Calculated properties

Formula	Symmetry	Case	measured	Functional	Bulk modulus [GPa]
ordered Hg0.5Zn0.5S	R3m	-	-	Stillinger-Weber (force field)	87
Ta3W4	R3	-	-	PET-MAD-S 1.6 (machine-learned potential)	193
Co2NiAl	P-6m2	-	-	MACE-MPA-0 (machine-learned potential)	175
cuprite (Cu2O)	-	-	bulk modulus = 114.4 GPa (cubic cuprite-type)	MACE-MPA-0 (machine-learned potential)	115
hexagonal diamond Si	-	-	Si (Fd-3m): bulk modulus = 99 GPa (experimental reference value)	MACE-MPA-0 (machine-learned potential)	86
HfS2	P-3m1	in the unit cell of HfSe2	unstrained HfS2 (P-3m1): bulk modulus = 31.9 GPa	LDA	16
Zn3O4	Fd-3m	-	-	SevenNet-0 (machine-learned potential)	147
CsCd4P3	R-3m	-	-	PBEsol	45